LaAu<sub>2</sub>GaO<sub>4</sub> (space group No. 12); optPBE-vdW; electron band mass: 0.33 m0
Zr<sub>3</sub>CrAl<sub>2</sub>C<sub>2</sub> (space group No. 156); BEEF-vdW; magnetization M: 0.18 μB/atom
MnPdSeS<sub>3</sub> (space group No. 8), uniaxial strain ε = -0.8% along [010]; SCAN+rVV10; maximum local spin moment: 3.095 Bohr magnetons; E<sub>strain</sub>: 0.411 meV atom⁻¹; axial stress under uniaxial loading (tensile positive): -0.925 GPa
RbCuInF6 (rubidium copper indium fluoride) (space group P312); HSE06; magnetization M: 0.11 μB/atom
SrLi<sub>2</sub>Pd (space group No. 63); r²SCAN; average DOS within approximately ±0.2 eV of the Fermi level: 0.348 states/eV per atom; G<sub>H</sub>: 13.86 GPa; E<sub>VRH</sub>: 35.61 GPa; ν (Hill average): 0.285; longitudinal wave speed c<sub>L</sub> in a polycrystal: 3.549 km s⁻¹; polycrystalline transverse sound velocity: 1.946 km s⁻¹
Nb<sub>3</sub>Ru<sub>5</sub>Ni<sub>4</sub> (space group No. 47), (100)-plane biaxial strain: -1%; PBEsol; mean atomic volume: 13.1 Å^3/atom
NiRh<sub>3</sub>Co<sub>4</sub> (space group No. 99), uniaxial strain ε = -0.75% along [110]; PBEsol; magnetization M: 0.92 μB/atom
C<sub>5</sub>H<sub>8</sub>BrIN<sub>2</sub>OSe (space group No. 2); r2SCAN+D3(BJ) (remark: doubtful); electron band mass: 3.25 m0
TaSi3CGe3 (space group P3m1); PET-OMAD-S (machine-learned potential); G<sub>H</sub>: 43.93 GPa; E<sub>VRH</sub>: 115.1 GPa; second-order elastic constant C<sub>11</sub>: 170.1 GPa; second-order elastic constant C<sub>12</sub>: 85.23 GPa; second-order elastic constant C<sub>13</sub>: 52.37 GPa; second-order elastic constant C<sub>33</sub>: 187.7 GPa
α-nitrogen (N); G0W0+BSE; lowest direct exciton binding energy: 6.426 eV; lowest dipole-allowed exciton energy: 12.30 eV; refractive index n at 589 nm with electron-hole interaction: 1.294 [experiment: N2 (Pa-3): refractive index = 1.22 (film, at 632.8 nm, 20 K)]
Zr2TaC2 (space group C2/c); r²SCAN; formation energy from the elements: -0.86 eV/atom
ScAuV<sub>2</sub>O<sub>7</sub> (space group No. 5); PET-OMat-S+D3(BJ) (machine-learned potential); mean atomic volume: 14.0 Å^3/atom